PBEsol gives rock-salt PbTe (space group Fm-3m) a longitudinal sound velocity v_l (polycrystalline) of 3.130 km s⁻¹, a polycrystalline transverse sound velocity of 1.798 km s⁻¹ and a Debye temperature from elastic constants of 183.7 K. Measurements on it find a longitudinal speed of sound of 2900 m/s (NaCl type), a transverse speed of sound of 1610 m/s (300 K, ultrasonic pulse-echo) and a Debye temperature of 130 K (rock salt, 300 K). PBE predicts that Li3Cu (space group Pm-3m, no. 221) has a longitudinal sound velocity v_l (polycrystalline) of 4.323 km s⁻¹, a polycrystalline transverse sound velocity of 2.285 km s⁻¹ and a Debye temperature from elastic constants of 305.6 K. PET-OMat-S (machine-learned potential) predicts that cubic CdTe has a longitudinal sound velocity v_l (polycrystalline) of 3.061 km s⁻¹, a polycrystalline transverse sound velocity of 1.528 km s⁻¹ and a Debye temperature from elastic constants of 154.1 K. In the lab, it shows a longitudinal speed of sound of 3.4 km/s (zincblende, 300 K), a transverse speed of sound of 1.7 km/s (zincblende, 300 K) and a Debye temperature of 160 K (cubic). PBE gives cubic HgTe (space group F-43m, no. 216) (remark: doubtful) a longitudinal sound velocity v_l (polycrystalline) of 2.561 km s⁻¹, a polycrystalline transverse sound velocity of 1.194 km s⁻¹ and a Debye temperature from elastic constants of 119.7 K. Experiment gives it a longitudinal speed of sound of 2.76 km/s (298 K) and a Debye temperature of 142 K (zinc blende, from elastic constants). r²SCAN gives C (space group Fd-3m) a longitudinal sound velocity v_l (polycrystalline) of 18.30 km s⁻¹, a polycrystalline transverse sound velocity of 12.46 km s⁻¹ and a Debye temperature from elastic constants of 2270 K. As measured, C (Fd-3m) has a longitudinal speed of sound of 17.5 km/s (diamond), a transverse speed of sound of 12.31 km/s (cubic, 298 K, quasi-isotropic) and a Debye temperature of 2230 K (diamond, limit as T approaches 0 K). PBEsol gives Mg2Zn4S3Te3 (space group Cm, no. 8) a longitudinal sound velocity v_l (polycrystalline) of 4.292 km s⁻¹, a polycrystalline transverse sound velocity of 2.179 km s⁻¹ and a Debye temperature from elastic constants of 249.5 K. GFN1-xTB (tight binding) predicts that Si4Ge3C (space group P-43m, no. 215) has a longitudinal sound velocity v_l (polycrystalline) of 6.661 km s⁻¹, a polycrystalline transverse sound velocity of 3.578 km s⁻¹ and a Debye temperature from elastic constants of 442.1 K. PBEsol gives YGaO3 (space group R3c, no. 161) a longitudinal sound velocity v_l (polycrystalline) of 6.235 km s⁻¹, a polycrystalline transverse sound velocity of 3.353 km s⁻¹ and a Debye temperature from elastic constants of 497.7 K. PET-MAD-S 1.6 (machine-learned potential) gives In4GaBP3As3 (space group Cm) a longitudinal sound velocity v_l (polycrystalline) of 4.802 km s⁻¹, a polycrystalline transverse sound velocity of 2.683 km s⁻¹ and a Debye temperature from elastic constants of 311.8 K. PBE predicts that Y2AsPO8 (space group I-4m2, no. 119) has a longitudinal sound velocity v_l (polycrystalline) of 6.731 km s⁻¹, a polycrystalline transverse sound velocity of 3.532 km s⁻¹ and a Debye temperature from elastic constants of 501.2 K. r²SCAN predicts that Ga6P3Sb2As (space group C2) has a longitudinal sound velocity v_l (polycrystalline) of 5.187 km s⁻¹, a polycrystalline transverse sound velocity of 3.065 km s⁻¹ and a Debye temperature from elastic constants of 353.9 K. PET-OMat-S (machine-learned potential) predicts that B3P2N (space group Cmc21) has a longitudinal sound velocity v_l (polycrystalline) of 11.97 km s⁻¹, a polycrystalline transverse sound velocity of 7.740 km s⁻¹ and a Debye temperature from elastic constants of 1191 K. MACE-MPA-0 (machine-learned potential) gives Al2InGa5As8 (space group Cm, no. 8) a longitudinal sound velocity v_l (polycrystalline) of 4.719 km s⁻¹, a polycrystalline transverse sound velocity of 2.531 km s⁻¹ and a Debye temperature from elastic constants of 290.7 K. PBEsol gives MgHgCd2Te4 (space group I-4, no. 82) a longitudinal sound velocity v_l (polycrystalline) of 3.138 km s⁻¹, a polycrystalline transverse sound velocity of 1.508 km s⁻¹ and a Debye temperature from elastic constants of 155.7 K. GFN1-xTB (tight binding) gives Al2Ga2As3Sb (space group Pmm2, no. 25) a longitudinal sound velocity v_l (polycrystalline) of 4.458 km s⁻¹, a polycrystalline transverse sound velocity of 2.254 km s⁻¹ and a Debye temperature from elastic constants of 261.3 K. LDA gives B1 InN a longitudinal sound velocity v_l (polycrystalline) of 6.191 km s⁻¹, a polycrystalline transverse sound velocity of 3.563 km s⁻¹ and a Debye temperature from elastic constants of 507.4 K. As measured, InN (P63mc) has a Debye temperature of 660 K (298 K). PBEsol predicts that zinc blende InP (space group F-43m, no. 216) has a longitudinal sound velocity v_l (polycrystalline) of 4.828 km s⁻¹, a polycrystalline transverse sound velocity of 2.615 km s⁻¹ and a Debye temperature from elastic constants of 296.0 K. In experiments on InP (F-43m), the longitudinal speed of sound is 4.99 km/s, the transverse speed of sound is 3.1 km/s (zincblende, 300 K) and the Debye temperature is 321 K (zincblende, 0 K). MACE-MPA-0 (machine-learned potential) gives antiperovskite Ca3PbO a longitudinal sound velocity v_l (polycrystalline) of 4.706 km s⁻¹, a polycrystalline transverse sound velocity of 2.881 km s⁻¹ and a Debye temperature from elastic constants of 330.1 K. MEAM (force field) gives fcc Cu a longitudinal sound velocity v_l (polycrystalline) of 4.856 km s⁻¹, a polycrystalline transverse sound velocity of 2.399 km s⁻¹ and a Debye temperature from elastic constants of 352.3 K. When Cu (Fm-3m) is measured, the longitudinal speed of sound is 5010 m/s (298 K, rolled), the transverse speed of sound is 2.298 km/s (298 K) and the Debye temperature is 343 K (calorimetric, low temperature). PBEsol predicts that CaCdZn2O4 (space group Amm2) has a longitudinal sound velocity v_l (polycrystalline) of 5.123 km s⁻¹, a polycrystalline transverse sound velocity of 1.925 km s⁻¹ and a Debye temperature from elastic constants of 265.0 K. PBEsol gives Sr3CdF8 (space group Pm-3m, no. 221) a longitudinal sound velocity v_l (polycrystalline) of 5.069 km s⁻¹, a polycrystalline transverse sound velocity of 2.566 km s⁻¹ and a Debye temperature from elastic constants of 345.5 K. GFN1-xTB (tight binding) predicts that zinc blende Si0.5Ge0.5 has a longitudinal sound velocity v_l (polycrystalline) of 5.952 km s⁻¹, a polycrystalline transverse sound velocity of 3.278 km s⁻¹ and a Debye temperature from elastic constants of 381.7 K. PBE gives zinc-blende GaN (space group F-43m) a longitudinal sound velocity v_l (polycrystalline) of 7.224 km s⁻¹, a polycrystalline transverse sound velocity of 4.163 km s⁻¹ and a Debye temperature from elastic constants of 605.1 K. Experiment gives GaN (P63mc) a transverse speed of sound of 4.444 km/s (single crystal, average of measured single-crystal elastic constants). Experiment gives GaN (wurtzite, P63mc) a longitudinal speed of sound of 8 km/s and a Debye temperature of 600 K. r²SCAN predicts that AlGa3SbAs3 (space group R3m, no. 160) has a longitudinal sound velocity v_l (polycrystalline) of 4.993 km s⁻¹, a polycrystalline transverse sound velocity of 2.922 km s⁻¹ and a Debye temperature from elastic constants of 333.0 K.